First-principles data

14H-silicon carbide, -1.2% (0001) biaxial strain | HSE06@PBE | calculated E_g 2.7 eV [lab value: unstrained SiC (hexagonal, P63mc): band gap = 3.26 eV]
ordered In0.5Ga1.5O3 [R3], -1.5% (0001) biaxial strain | WC | calculated E_g 2.5 eV [lab value: In0.5Ga1.5O3 (alloy): band gap = 4.55 eV (film)]
Ni5Ba2Ge4 [C2/m] | r2SCAN | calculated E_g 0.0 eV
clausthalite (lead(II) selenide) | mBJ | calculated E_g 0.9 eV [lab value: band gap = 0.27 eV (powder, diffuse reflectance)]
chalcopyrite magnesium silicon arsenide | LDA | calculated E_g 1.1 eV [lab value: optical gap = 1.83 eV (at an unstated temperature)]
ordered Ga0.5Al0.5N [R3m] | MS2 | calculated E_g 2.7 eV
Y3CF5 [P-62m] | optB88-vdW | calculated E_g 1.3 eV
Sn3Ge2C9 [R3m] | vdW-DF2 | calculated E_g 0.0 eV
TiSiC2 [P63mc], -2% (0001) biaxial strain | HSE06 | calculated E_g 1.6 eV
Be5ZnO6 [Cm] | HSEsol | calculated E_g 6.5 eV
W3VS5Se3 [P3m1], +2% biaxial strain in the (0001) plane | PBEsol | calculated E_g 0.0 eV
wolframite-type ScNbO4 [P2/c], +2% biaxial strain in the (001) plane, other dimensions held | PBEsol | calculated E_g 3.4 eV [lab value: unstrained ScNbO4 (monoclinic wolframite-type, P2/c): band gap = 4.8 eV (powder, UV-vis diffuse reflectance)]